Calculated properties

formula & space group & theory & remark & volume per atom [Å^3/atom] & expt. \\
\hline
CsCl-type HfRu & - & BEEF-vdW & - & 17.2 & volume 16.90 Å³/atom (diffraction) \\
orthorhombic Ag2SO4 & Fddd & vdW-DF3-opt2 & - & 13.7 & volume 13.40 Å³/atom (diffraction) \\
InBr & Cmcm & BEEF-vdW & - & 37.1 & volume 32.67 Å³/atom (diffraction) \\
ZnSe & - & optB88-vdW & - & 23.4 & volume 22.55 Å³/atom (diffraction) \\
A15 Cr3Ga & Pm-3n & RPBE & - & 12.4 & volume 12.58 Å³/atom (diffraction) \\
iridarsenite (IrAs2) & - & r2SCAN+D3 & - & 17.4 & volume 17.34 Å³/atom (diffraction) \\
AgTaO3 & R3c & RPBE & - & 12.9 & volume 12.10 Å³/atom (diffraction) \\
C15 NdPt2 & - & r2SCAN meta-GGA & - & 19.4 & volume 18.98 Å³/atom (diffraction) \\
FeOCl & Pmmn & B3LYP & it relaxed far from the starting structure & 23.4 & volume 16.47 Å³/atom (diffraction) \\
K2AgIn3Se6 & C2/c & DFT (PBEsol) & - & 29.9 & volume 29.69 Å³/atom (293 K, diffraction) \\
L12 PdCu3 & Pm-3m & vdW-DF2 & - & 14.3 & volume 12.56 Å³/atom (diffraction) \\
3R-InSe & - & revPBE+D3 & - & 28.7 & - \\